Calculated properties

* tetragonal AuScGe (P4₂22, No. 93): DFT-PBEsol calculated electronic band gap 0.00 eV
* zinc-blende cadmium selenide: GW (G₀W₀@PBE) calculated electronic band gap 1.27 eV; vs expt.: band gap 1.7 eV (zincblende, 300 K)
* monoclinic Si₂CO₆ (C2, No. 5), pressure: 2.5 GPa: HSE06@PBE calculated electronic band gap 8.38 eV
* ZnNi2O4 (Fd-3m), spins ferromagnetic: DFT-r2SCAN calculated electronic band gap 0.00 eV
* cubic AsTe (Fm3̄m, No. 225), +0.8% uniaxial strain parallel to [111]: DFT-PBEsol calculated electronic band gap 0.00 eV
* tetragonal Pb₂Sn₂Se₃Te (P4/mmm, No. 123): B3LYP calculated electronic band gap 0.00 eV
* C5Si3 (P3m1): DFT-PBEsol calculated electronic band gap 0.00 eV
* tetragonal InGa₃N₄ (I4/mmm, No. 139): DFT-PBEsol calculated electronic band gap 0.00 eV; vs expt.: InGa3N4 (alloy, P63mc): band gap 2.55 eV (film, 105 nm, 295 K, optical transmission)
* Zn4S3Se (P3m1), at 3 GPa: WC calculated electronic band gap 1.63 eV
* trigonal ZnHgSe₂ (P3m1, No. 156), +2% uniaxial strain parallel to [0001]: DFT-PBEsol calculated electronic band gap 0.00 eV
* Cs2PbSe3 (C2/m): DFT (LDA) calculated electronic band gap 0.99 eV
* W2Re2S4TeSe3 (Pm): PBE+D3(BJ) calculated electronic band gap 0.00 eV
* Ba3NAs (Pm-3m), -0.5% uniaxial strain along [111]: DFT-r2SCAN calculated electronic band gap 0.21 eV
* Mg2Pb (Fm-3m): AM05 calculated electronic band gap 0.00 eV
* monoclinic WSnO₅ (Cc, No. 9), -3% uniaxial strain parallel to [010]: DFT-PBEsol calculated electronic band gap 1.63 eV
* orthorhombic MnMoO₄ (manganese molybdate) (Cmmm, No. 65), +0.5% biaxial strain parallel to (010): DFT (LDA) calculated electronic band gap 0.00 eV